When PdCoGeSi (space group P4mm) is calculated with DFT-PBEsol, the V/N is 13.2 Å³/atom.

In the lab, ZrSiO4 (I41/amd) shows a volume of 10.94 Å³/atom (diffraction). When zircon-type ZrSiO4 is calculated with DFT-PBEsol, the V/N is 10.9 Å³/atom.

When unstrained Ni3Fe (Pm-3m) is measured, the volume is 11.14 Å³/atom (diffraction). We ran EAM (force field) on Ni3Fe (space group R-3m) (+1% biaxial strain in the (0001) plane) and found that its V/N is 11.2 Å³/atom.

When GeO2 (P42/mnm) is measured, the volume is 9.26 Å³/atom (diffraction). We ran DFT-PBEsol on germanium dioxide (space group C2) and found that its V/N is 19.7 Å³/atom.

We ran PET-OMat-S (machine-learned potential) on ZrWAlC (space group P-6m2) (at 8 GPa) and found that its V/N is 14.4 Å³/atom.

We ran PET-OMat-S (machine-learned potential) on Si2CGe (space group P3m1) and found that its V/N is 15.2 Å³/atom.

We ran rev-vdW-DF2 on GaAl2BN4 (space group Pmm2) and found that its V/N is 13.5 Å³/atom.

When ordered MoS0.5Se1.5 (space group P3m1) (-1% biaxial strain in the (0001) plane) is calculated with r²SCAN+D3(BJ), the V/N is 19.5 Å³/atom.

Experimentally, Sn (I41/amd) has a volume of 27.06 Å³/atom (298 K, diffraction). When simple cubic tin is calculated with PET-MAD-S 1.6 (machine-learned potential), the V/N is 28.6 Å³/atom.

In experiments on ThCr2B6 (Immm), the volume is 9.67 Å³/atom (diffraction). When ThCr2B6 (space group Immm) is calculated with SevenNet-l3i5 (machine-learned potential), the V/N is 9.5 Å³/atom.

When LaFePtGa2 (space group I-4m2) is calculated with MACE-MPA-0 (machine-learned potential), the V/N is 19.1 Å³/atom.

We ran DFT-PBE on PtNiSi2 (space group Pmc2_1) (-4.5% uniaxial strain along [001]) and found that its V/N is 13.6 Å³/atom.

When Pt (Fm-3m) is measured, the volume is 15.09 Å³/atom (diffraction). When platinum (space group Fm-3m) is calculated with GFN1-xTB (tight binding), the V/N is 17.3 Å³/atom.

We ran DFT-r2SCAN on Ti2SiN (space group R-3m) (+2.25% biaxial strain in the (11-20) plane) and found that its V/N is 12.9 Å³/atom.

Measurements on Li2CdPb (Fm-3m) find a volume of 18.71 Å³/atom (diffraction). When Li2CdPb (space group Fm-3m) is calculated with DFT-PBEsol, the V/N is 19.1 Å³/atom.

When spinel cadmium aluminate is calculated with DFT-PBE, the V/N is 10.9 Å³/atom.

Experiment gives Si3N4 (P31c) a volume of 10.49 Å³/atom (diffraction). We ran AM05 on alpha-Si3N4 (space group P31c) and found that its V/N is 10.5 Å³/atom.

We ran rev-vdW-DF2 on InB2P3 (space group Cmcm) and found that its V/N is 18.8 Å³/atom.

We ran DFT-PBEsol on NiCu2Al (space group P2/m) and found that its V/N is 11.7 Å³/atom.

When MgSnN2 (space group P3m1) is calculated with r²SCAN+D3(BJ), the V/N is 13.9 Å³/atom.

We ran PET-OMat-S (machine-learned potential) on CdTiN2 (space group R-3m) (+1.6% biaxial strain in the (0001) plane) and found that its V/N is 11.8 Å³/atom.

When Ru3Ni2 (space group P4/mmm) is calculated with DFT-PBE, the V/N is 12.7 Å³/atom.

When 1T-HfS2 (space group P-3m1) (+1.5% biaxial strain in the (0001) plane) is calculated with PET-OMAD-S+D3(BJ) (machine-learned potential), the V/N is 20.7 Å³/atom.

We ran PET-OMat-S+D3(BJ) (machine-learned potential) on AlScCl6 (space group R3) and found that its V/N is 24.0 Å³/atom.

We ran PET-OMat-S (machine-learned potential) on K2TlInO2Se2 (space group Pmm2) and found that its V/N is 27.7 Å³/atom.

We ran DFT-PBEsol on ZrPb3 (space group I4/mmm) and found that its V/N is 26.1 Å³/atom.

When Al4PN3 (space group P-43m) is calculated with PET-OMAD-S (machine-learned potential), the V/N is 12.7 Å³/atom.

We ran MACE-MPA-0 (machine-learned potential) on CuMnP (space group P4/nmm) (+1.2% uniaxial strain along [100]) and found that its V/N is 11.6 Å³/atom.

When WNiSi4 (space group R-3m) (at 2.5 GPa) is calculated with PET-OMAD-S (machine-learned potential), the V/N is 14.2 Å³/atom.

When Au3Se2 (space group P-42_1m) is calculated with PET-OMat-S (machine-learned potential), the V/N is 23.3 Å³/atom.

Measurements on unstrained SrF2 (Fm-3m) find a volume of 16.26 Å³/atom (diffraction). We ran DFT-PBEsol on fluorite-type strontium fluoride (-0.8% biaxial strain in the (110) plane) and found that its V/N is 15.8 Å³/atom.

When SbSe2 (space group C2/c) is calculated with PET-MAD-S 1.6 (machine-learned potential) (remark: doubtful: it relaxed to a cell whose proportions differ from the given one's by over 8%), the V/N is 28.7 Å³/atom.